{"compound": "HfZrGe₂N₄", "space_group": "No. 25", "method": "PBE", "remark": "doubtful: it includes the strain energy of another functional's geometry", "formation energy from the elements [eV per atom]": -0.44}
{"compound": "InGaO3", "space_group": "Cm", "system": "+1.6% uniaxial strain along [001], other dimensions held", "method": "PBEsol", "strain-induced change in total energy [meV per atom]": 2.510, "axial stress under uniaxial loading (tensile positive) [GPa]": 4.094}
{"compound": "fcc cesium", "method": "MS2", "density of electronic states g(E) within roughly 0.2 eV on either side of the Fermi level [states/eV per atom]": 1.219, "average Fermi velocity [10⁵ m/s]": 5.811, "E − E_bcc [meV per atom]": 0.46}
{"compound": "NaCrP₂S₇", "space_group": "No. 5", "system": "-1.2% isotropic strain within the (001) plane", "method": "PBE0", "calculated band gap [eV]": 3.65}
{"compound": "InBP₂", "space_group": "No. 115", "method": "PBE", "compression modulus [GPa]": 93}
{"compound": "SrMgSe₂", "space_group": "No. 166", "method": "PET-OMat-S+D3(BJ) (machine-learned potential)", "polycrystalline shear modulus in the Voigt-Reuss-Hill approximation [GPa]": 30.65, "polycrystalline Young's modulus (Hill) [GPa]": 77.38, "C11 [GPa]": 90.06, "C12 [GPa]": 36.79, "C13 [GPa]": 35.33, "C33 [GPa]": 93.12}
{"compound": "ordered In₀.₅Al₀.₅N", "space_group": "No. 123", "method": "PBEsol", "formation energy from the elements [eV per atom]": -0.32}
{"compound": "YSc₃GaN₅", "space_group": "No. 160", "method": "PBEsol", "remark": "doubtful: the gap is so narrow that the bands may be inverted", "hole eff. mass (directional harmonic avg.) [m0]": 0.559}
{"compound": "GeMo₃C₃Sn", "space_group": "No. 156", "method": "PET-OMat-S (machine-learned potential)", "min. optical phonon freq. at Γ (imag. as negative) [cm-1]": 47.07}
{"compound": "copper indium diselenide", "space_group": "No. 156", "method": "LDA", "volume [Å^3/atom]": 23.4, "experiment": "CuInSe2 (I-42d): volume 24.29 Å³/atom (diffraction)"}
{"compound": "ordered In₁.₅Al₀.₅O₃", "space_group": "No. 146", "system": "-2.4% strain applied along the [0001] axis", "method": "PBEsol", "hole eff. mass (directional harmonic avg.) [m0]": 2.743}
{"compound": "SnGe", "space_group": "R3m", "system": "+1.6% biaxial strain in the (0001) plane", "method": "GFN1-xTB (tight binding)", "strain-induced change in total energy [meV per atom]": 4.745, "avg. in-plane stress (+ = tension) [GPa]": 1.519}
{"compound": "ScZrTaV", "space_group": "No. 25", "system": "+0.75% isotropic strain within the (001) plane", "method": "r²SCAN", "calculated band gap [eV]": 0.00}
{"compound": "FeNiB₂", "space_group": "No. 38", "system": "+1% isotropic strain within the (001) plane", "method": "PBEsol", "distance from Fe to its farthest first-shell neighbor [Å]": 2.147, "lattice strain Δd/d0 of the (001) planes [%]": -0.726}
{"compound": "baddeleyite-type TaNO", "method": "PET-MAD-S 1.6 (machine-learned potential)", "volume [Å^3/atom]": 10.7, "experiment": "volume 10.66 Å³/atom (diffraction)"}
{"compound": "InAlO₃", "space_group": "No. 194", "system": "+1% strain applied along the [0001] axis", "method": "PBEsol", "calculated band gap [eV]": 2.25}
{"compound": "monoclinic hafnia", "space_group": "No. 14", "method": "r2SCAN+rVV10", "electron effective mass [m0]": 1.29}
{"compound": "NiAs-type manganese telluride", "method": "PBEsol", "volume [Å^3/atom]": 21.5, "experiment": "volume 26.62 Å³/atom (diffraction)"}
{"compound": "ZrSn2Si3O12", "space_group": "P1", "method": "PBE", "calculated band gap [eV]": 2.52}
{"compound": "Pd₄Ni₃", "space_group": "No. 166", "system": "+2% isotropic strain within the (0001) plane", "method": "MACE-MPA-0 (machine-learned potential)", "volume [Å^3/atom]": 14.0}
{"compound": "Na₄SbNbAs₄", "space_group": "No. 23", "method": "PET-MAD-S 1.6 (machine-learned potential)", "volume [Å^3/atom]": 27.9}
{"compound": "SnSi2Ge3", "space_group": "Cm", "method": "PBE", "compression modulus [GPa]": 61}
{"compound": "Sn₂AsBr", "space_group": "No. 31", "system": "-2% isotropic strain within the (010) plane", "method": "rev-vdW-DF2", "strain-induced change in total energy [meV per atom]": 4.275, "avg. in-plane stress (+ = tension) [GPa]": -1.137}
{"compound": "TiAgAl2", "space_group": "P4/mmm", "method": "PBE", "volume [Å^3/atom]": 16.3}